Formula & Space group & System & Method & Remark & Result & measured \\
\hline
barium zincate & P3121 & - & MACE-MPA-0+D3(BJ) (machine-learned potential) & - & volume per atom 17 Å^3/atom & volume 17.00 Å³/atom (diffraction) \\
Mg3Rh4Al & P4/mmm & - & r2SCAN+D3(BJ)-ATM+SOC & - & near-Fermi-level density of states (DOS, window half-width ≈ 0.2 eV) 0.397 states/eV per atom & - \\
VMnIrNi & Pmmm & - & PBEsol+SOC & doubtful & total magnetic moment per atom 0.4 μB per atom & - \\
BAlNAs & R3m & - & HISS & - & volume per atom 13 Å^3/atom & - \\
Al3BP3Sb & P3m1 & at 2 GPa & HSE06 & - & min. optical phonon freq. at Γ (imag. as negative) 40.81 1/cm & - \\
Ba2Cu3S5 & Cmmm & biaxial ε∥ = +3%, (001) plane & r²SCAN & - & volume per atom 25 Å^3/atom & - \\
NaNCO & R3m & pressurized to 10 GPa & PBEsol & - & volume per atom 11 Å^3/atom & NaNCO (R3m) at ambient pressure: volume 13.93 Å³/atom (diffraction) \\
Ti6CN5 & R32 & - & r²SCAN & - & total magnetic moment per atom 0.3 μB per atom & - \\
H5NCl2 & Imm2 & - & PBEsol+D3(BJ) & without LO-TO splitting & ω_max(Γ) 3117 1/cm & - \\
stannite Cu2HgSiTe4 & - & biaxial ε∥ = +2%, (110) plane & PET-MAD-S 1.6+D3(BJ) (machine-learned potential) & - & volume per atom 28 Å^3/atom & - \\
A15 Nb3Pt & Pm-3n & - & PET-OMAD-S (machine-learned potential) & - & Hill-averaged shear modulus GH 75.51 GPa; Hill-averaged Young's modulus 200.9 GPa; elastic stiffness c11 343.0 GPa; elastic stiffness c12 124.8 GPa; elastic stiffness c44 58.79 GPa; Poisson's ratio (Hill) 0.331 & - \\
antimony trioxide & P21/c & biaxial ε∥ = -1.2%, (010) plane & evGW0@r2SCAN & - & calculated Eg^dir 3.740 eV & unstrained Sb2O3 (orthorhombic, Pccn): optical gap 3.3 eV \\
YScCu4 & C2/m & - & r²SCAN & - & volume per atom 16 Å^3/atom & - \\
CaLiAl & P-62m & - & PET-OMat-S (machine-learned potential) & doubtful: it relaxed to a cell whose proportions differ from the given one's by over 8% & elastic stiffness c44 19.48 GPa; Poisson's ratio (Hill) 0.354; longitudinal sound velocity vl (polycrystalline) 4.941 km/s; shear sound speed (polycrystalline) 2.347 km/s; Debye temperature from elastic wave velocities 268.6 K & - \\
Sr4PbTe5 & I4/mmm & - & PET-OMat-S (machine-learned potential) & without LO-TO splitting & ω_max(Γ) 133 1/cm & - \\
Ti2Mo2Rh & I4/mmm & - & rMS-RPBEl & - & volume per atom 15 Å^3/atom & - \\
TiSn3C4 & R3m & - & PET-OMat-S (machine-learned potential) & - & Hill-averaged shear modulus GH 69.58 GPa; Hill-averaged Young's modulus 177.0 GPa; elastic stiffness c11 252.3 GPa; elastic stiffness c12 80.69 GPa; elastic stiffness c13 62.81 GPa; elastic stiffness c33 248.2 GPa & - \\
BaAu2 & P6/mmm & - & r²SCAN & - & min. optical phonon freq. at Γ (imag. as negative) 43.54 1/cm & - \\
Ag2Bi2SeSF4 & Amm2 & - & PBEsol & - & volume per atom 20 Å^3/atom & - \\
ZnCdN12 & P1 & - & PBEsol & - & volume per atom 15 Å^3/atom & - \\
A15 trimolybdenum silicide & Pm-3n & at the lattice parameters of Ti3Si & WC & - & near-Fermi-level density of states (DOS, window half-width ≈ 0.2 eV) 0.537 states/eV per atom & - \\
Co4PtAl5 & P4/mmm & shear strain of +1.12% between the [110] and [001] directions & MACE-MPA-0 (machine-learned potential) & - & total energy per atom referenced to zero strain 0.559 meV/atom; τ 1.314 GPa & - \\
calcite (calcium carbonate) & - & biaxial ε∥ = +1.5%, (10-10) plane & PET-MAD-S 1.6 (machine-learned potential) & - & Tr(κL)/3 at 300 K 3.484 W m⁻¹ K⁻¹; phonon thermal conductivity κph in the plane normal to c at 300 K 3.421 W m⁻¹ K⁻¹; phonon thermal conductivity along the c-axis at 300 K 3.610 W m⁻¹ K⁻¹; direction-averaged lattice contribution to the thermal conductivity at 300 K with every element isotopically pure 3.505 W m⁻¹ K⁻¹ & unstrained CaCO3 (R-3c): thermal conductivity 0.055 W/(cm K) (single crystal, along c, at 273 or 293 K); unstrained CaCO3 (calcite, R-3c): thermal conductivity 3.59 W/(m K) (average over directions), thermal conductivity 4.5 W/(m K) (in the basal plane, 300 K) \\
CsK2Ag3C6 & C2/m & - & r²SCAN & - & average distance d_avg from Cs to the 8 nearest atoms 3.306 Å; average distance d_avg from K to the 8 nearest atoms 3.181 Å & - \\